Simulation summary

According to GGA-PBEsol, Ca3SiO (space group Imma, #74) (+1% biaxial strain parallel to (001)) has a V/N of 21 Å^3/atom. Experimentally, unstrained Ca3SiO (Pnma) has a volume of 20.98 Å³/atom (diffraction).
According to r²SCAN, Cu2Ge (space group Fm-3m) has a V/N of 15 Å^3/atom.
According to PBEsol+D3(BJ), Ca2AuBi (space group Immm, #71) has a V/N of 25 Å^3/atom.
At the AFQMC level, cubic BAs (space group F-43m) shows a V/N of 14 Å^3/atom. In experiments on it, the volume is 13.63 Å³/atom (diffraction).